DFT results

crystal, space group, system, theory, remark, result, experiment
cotunnite (lead chloride), -, -, vdW-DF3-opt2, -, lattice constant a 7.569 Å; lattice constant b 4.521 Å; lattice constant c 9.083 Å, "a = 7.608, b = 4.525, c = 9.03 Å (diffraction, on the paper's own axes)"
Pb3Bi(PO4)3, Cc, -, GGA-PBEsol, -, lattice constant a 10.404 Å; lattice constant b 14.690 Å; cell angle β 125.24 degrees, -
scheelite strontium tungstate, -, -, PBE+U, -, energy of formation -2.79 eV per atom, "formation enthalpy = -1639 kJ/mol (298 K, Barin's thermochemical tables)"
α-calcium fluoride, -, -, GGA-PBE, -, static permittivity 8.7, static permittivity = 6.76 (at 100 kHz)
Ba2CoWO6, Fm-3m, -, HSE06+D3, -, volume 12.9 Å³ per atom, volume = 13.33 Å³/atom (diffraction)
MoOCl2, C2/m, -, revPBE+D3, -, spin moment of Mo 0.00 μB, -
Cr2GeC MAX phase, P63/mmc, -, HSE06+D3, -, lattice constant a 2.990 Å; lattice constant c 12.258 Å, "a = 2.955, c = 12.107 Å (powder XRD)"
Cr1 Na1 O6 Si2, No. 15, -, r²SCAN, -, lattice constant a 9.589 Å; lattice constant b 8.708 Å; lattice constant c 5.278 Å; cell angle β 107.68 degrees, "a = 9.579, b = 8.722, c = 5.267 Å (single crystal, 297 K, single-crystal X-ray diffraction, on the paper's own axes)"
B1 cadmium oxide, -, -, AM05, -, lattice constant a 4.695 Å, a = 4.7 Å
rock-salt rubidium chloride, No. 225, -, LDA, -, bulk modulus 22 GPa, "bulk modulus = 16.16 GPa (rock salt, 300 K, adiabatic, from single-crystal elastic constants, ultrasonic pulse)"
dolerophanite (copper oxysulfate), -, -, SCAN, -, lattice constant a 9.340 Å; lattice constant b 6.274 Å; lattice constant c 7.621 Å; cell angle β 122.34 degrees, "a = 9.355, b = 6.312, c = 7.628 Å (monoclinic dolerophanite, C2/m setting, x-ray diffraction, on the paper's own axes)"
wurtzite-derived beryllium silicon nitride, -, -, revPBE+D3, -, lattice constant a 4.944 Å; lattice constant b 5.704 Å; lattice constant c 4.645 Å, "a = 4.977, b = 5.747, c = 4.674 Å (diffraction, on the paper's own axes)"
brannerite-type magnesium metavanadate, No. 12, -, GGA-PBE, it relaxed far from the starting structure, energy of formation -2.46 eV per atom, formation enthalpy = -2208.3 kJ/mol (298 K)
CrAs, Pnma, -, optB86b-vdW, -, elastic constant C33 164 GPa; elastic constant C44 53.5 GPa; elastic constant C66 121 GPa, -
Ni2Si (dinickel silicide), No. 62, -, r²SCAN+D4, -, isotropic shear modulus 75.4 GPa; isotropic Young's modulus 203 GPa; isotropic Poisson's ratio 0.348; elastic constant C11 268 GPa; elastic constant C12 166 GPa; elastic constant C13 160 GPa, Young's modulus = 160.88 GPa
CsSnI3 (cesium tin iodide), No. 62, -, HSE06+D3, it relaxed far from the starting structure, computed band gap 1.02 eV, -
Ca4LaO(BO3)3 (lanthanum calcium oxyborate), No. 8, -, BLYP, -, isotropic shear modulus 38.2 GPa; isotropic Young's modulus 100 GPa; isotropic Poisson's ratio 0.311; elastic constant C11 146 GPa; elastic constant C12 56.1 GPa; elastic constant C13 67.5 GPa, -
Pb2 Pd1, No. 140, -, r²SCAN, -, volume 23.6 Å³ per atom, volume = 22.95 Å³/atom (diffraction)
shandite-type Co3Sn2S2, -, -, OFR2, -, energy of formation -0.38 eV per atom, -
BaCuSF, P4/nmm, -, HSE06+D3, -, computed least direct gap 2.78 eV, "band gap = 3.2 eV (298 K, bulk sample, undoped)"
Heusler Co2FeGa, -, -, r²SCAN+D4, -, spin moment of Co 1.31 μB; spin moment of Fe 2.94 μB, -
ThOSe (thorium oxyselenide), No. 129, -, GGA-PBE, -, volume 19.3 Å³ per atom, "volume = 18.88 Å³/atom (100 K, diffraction)"
Li2SO4·H2O, P21, on the r2SCAN structure, G0W0@r²SCAN, -, computed band gap 9.76 eV, -
pyrochlore yttrium dititanate, -, -, BLYP, the highest of several, LO phonon at Γ 681 cm⁻¹, -
Ag2PdO2, Immm, -, revPBE, -, volume 14.9 Å³ per atom, volume = 13.56 Å³/atom (diffraction)
AlAs (aluminum arsenide), -, -, rev-vdW-DF2, -, TO phonon at Γ 349 cm⁻¹, zone-centre TO phonon = 364 cm⁻¹ (zincblende)
cubic hafnium(IV) nitride, -, -, HSE, -, bulk modulus 225 GPa, "bulk modulus = 227 GPa (powder, compression measurements)"
3C-SiC, F-43m, -, "PET-OMAD, harmonic, on a structure that the potential relaxed and DFT didn't", without LO-TO splitting, top optical phonon 782 cm⁻¹, "highest zone-centre phonon = 797.5 cm⁻¹ (3C (zinc blende), 292 K, FTIR reflectance)"
As1 K3 Nb2 Se11, No. 9, -, r²SCAN0, -, energy of formation -0.91 eV per atom, -
AuCu3-type uranium trialuminide, -, -, BEEF-vdW, -, energy of formation -0.23 eV per atom, "formation enthalpy = -108.4 kJ/mol, or -0.2808 eV/atom (298 K, adiabatic calorimetry)"
Cu6 La4 Mn1 S10, No. 2, -, revPBE+D3, D3 may have made this false; in its own antiferromagnetic order, net moment 0.00 μB per atom, -
monoclinic chromium(III) chloride, -, -, GGA-PBE, -, lattice constant a 6.062 Å; lattice constant b 10.498 Å; lattice constant c 6.995 Å; cell angle β 105.70 degrees, "a = 5.967, b = 10.332, c = 6.131 Å (single crystal, 293 K, single-crystal X-ray diffraction, on the paper's own axes)"